Simulation summary

compound & space group & case & theory & remark & result & expt. \\
\hline
In$_{6}$PSb$_{5}$ & C222 & - & r2SCAN meta-GGA & doubtful: the gap is so narrow that the bands may be crossed or inverted & calculated energy band gap 0.08 eV & - \\
Zr$_{4}$InN$_{2}$S & P$\bar{6}$m2 & same cell size and shape as Zr$_{4}$InC$_{2}$S & DFT (PBEsol) & - & mean density of states in a window of roughly ±0.2 eV centred on E$_{F}$ 0.409 states/eV per atom & - \\
CsC2O2 & C2/m & - & r2SCAN meta-GGA & - & shortest Cs–neighbor distance in the first coordination shell 3.052 Å; longest center-to-vertex distance in the Cs coordination polyhedron 3.177 Å & - \\
ordered In$_{0.75}$Al$_{0.25}$Sb & P$\bar{4}$m2 & - & B1WC & - & calculated energy band gap 0.79 eV & - \\
SiO$_{2}$ (silicon(IV) oxide) & I$\bar{4}$2d & - & GAM & - & atomic volume 15.1 A^3/atom & SiO2 (P3121): volume 12.62 Å³/atom (diffraction) \\
BaSi & Cmcm & - & LAK & - & mean density of states in a window of roughly ±0.2 eV centred on E$_{F}$ 0.195 states/eV per atom & - \\
HfSn$_{2}$S$_{4}$Se$_{2}$ & Cm & - & DFT-LDA & - & formation energy referenced to the Cm phases of Sn$_{3}$S$_{4}$Se$_{2}$ and Hf$_{3}$S$_{4}$Se$_{2}$ 56.92 meV/atom & - \\
Hf$_{2}$Zr$_{2}$O & P4/mmm & - & AM05 & - & mean density of states in a window of roughly ±0.2 eV centred on E$_{F}$ 0.719 states/eV per atom & - \\
KLaAg$_{2}$I$_{6}$ & R3 & - & HSE06 hybrid DFT & - & calculated minimum direct band gap 2.930 eV & - \\
Pt3GeSi2 & Cm & on the lattice of Pt3PdSi2 & DFT (PBEsol) & - & mean density of states in a window of roughly ±0.2 eV centred on E$_{F}$ 0.365 states/eV per atom; orientationally averaged unscreened plasma frequency 6.162 eV; ⟨ρλ⟩ (orientational average) 10.72 10⁻¹⁶ Ω m² & - \\
Mg$_{2}$Sc$_{2}$Ni & I4/mmm & +2% (001) biaxial strain & DFT (PBEsol) & - & min. optical phonon freq. at Γ (imag. as negative) 112.3 cm⁻¹ & - \\
Cu$_{3}$TaS$_{3}$Te & R3m & - & PET-MAD-S 1.6 (machine-learned potential) & - & formation enthalpy -0.65 eV atom⁻¹ & - \\
Mg2SeTe & R-3m & at 2 GPa & r2SCAN meta-GGA & - & atomic volume 22.5 A^3/atom & - \\
AgAlSnTe$_{2}$S$_{2}$ & C2 & - & MACE-MPA-0+D3(BJ) (machine-learned potential) & - & formation enthalpy -0.41 eV atom⁻¹ & - \\
scheelite-type silver(I) perrhenate & - & - & DFT (PBEsol) & doubtful: the pseudopotential, basis or grid may have caused an error & a-axis lattice constant 5.342 Å; mean NN distance 1.873 Å & a = 5.36 Å (tetragonal) \\
Al7PSb6 & I-4m2 & - & HSE06 hybrid DFT & - & calculated minimum direct band gap 1.455 eV; harmonic mean of the directional hole effective masses 0.224 m0 & - \\
LaGa3Al & I4mm & - & DFT (PBEsol) & - & mean density of states in a window of roughly ±0.2 eV centred on E$_{F}$ 0.377 states/eV per atom & - \\
BaMnRhP2 & I-4m2 & - & HSE06 hybrid DFT & - & formation enthalpy -0.65 eV atom⁻¹ & - \\
SrPtAuZn & R3m & same cell size and shape as SrPtCuZn & r²SCAN+SOC & - & calculated energy band gap 0.00 eV & - \\
monoclinic tungsten diphosphide & - & uniaxially strained by -1.5% along [100] & revTPSS & - & calculated energy band gap 0.00 eV & unstrained WP2 (Cmc21): band gap 0 eV (a metal, no gap) \\
CaMg$_{3}$H$_{4}$N$_{4}$ & P2 & - & vdW-DF-cx & - & formation enthalpy -0.81 eV atom⁻¹ & - \\
KS & P63/mmc & - & PET-OMAD-S (machine-learned potential) & - & atomic volume 29.1 A^3/atom & - \\
BaSrTe2 & R-3m & -1.5% uniaxial strain along [11-20] & r2SCAN meta-GGA & - & strain-induced change in total energy 1.209 meV/atom; tension-positive uniaxial stress -0.632 GPa & - \\
Hf$_{2}$ZnGa & P4/mmm & - & PET-MAD-S 1.6 (machine-learned potential) & - & min. optical phonon freq. at Γ (imag. as negative) 93.79 cm⁻¹ & - \\